HISS run on tetragonal Fe₄IrPd₃ [P4/mmm] finished: total magnetic moment per atom = 1.93 μ_B/atom
DFT (r2SCAN) run on orthorhombic ordered HgSe₀.₈Te₀.₂ [Immm], cell parameters taken from Sn₅Se₄Te finished: calculated energy gap = 0.00 eV
AM05 run on tetragonal Y₄AgZn [P4/mmm] finished: average DOS within approximately ±0.2 eV of the Fermi level = 1.381 states/eV per atom
DFT (r2SCAN) run on tetragonal cadmium diarsenide [I4₁22], +0.8% biaxial strain parallel to (100) (remark: doubtful) finished: harmonic average of the effective mass of holes over crystal directions = 0.208 m_0 [measured: unstrained CdAs2 (tetragonal, I4122): hole mass 0.094 m_e (single crystal, longitudinal, cyclotron resonance)]
r2SCAN+SOC run on orthorhombic Ag₃Sn₅ [Pmmm] finished: formation energy = 0.20 eV/atom
HISS run on CoPtCu6 [P-6m2] finished: calculated energy gap = 0.00 eV
DFT-PBEsol run on Mo6Al7 [R-3m], +2% uniaxial strain along [0001] finished: cell volume per atom = 14.8 Å^3/atom
DFT-PBEsol run on cubic perovskite lanthanum gallate finished: cell volume per atom = 11.6 Å^3/atom [measured: LaGaO3 (Pnma): volume 11.78 Å³/atom (diffraction)]
DFT (LDA) run on B6P5As [Cm], +3.38% shear strain between [001] and [010] finished: calculated minimum vertical band gap = 1.322 eV
SevenNet-l3i5+D3(BJ) (machine-learned potential) run on monoclinic C₆H₆INO [P2₁] finished: formation energy = -0.18 eV/atom
r2SCAN+rVV10 run on tetragonal Sc₅Pt₄Ga [P4/mmm] finished: calculated energy gap = 0.00 eV
HSE06+D3(BJ) run on triclinic C₁₀H₆Cl₂N₂O₄ [P-1], +2% biaxial strain parallel to (001) (remark: doubtful: the cell isn't fully relaxed) finished: cell volume per atom = 12.2 Å^3/atom [measured: unstrained C10H6Cl2N2O4 (P-1): volume 12.24 Å³/atom (250 K, diffraction)]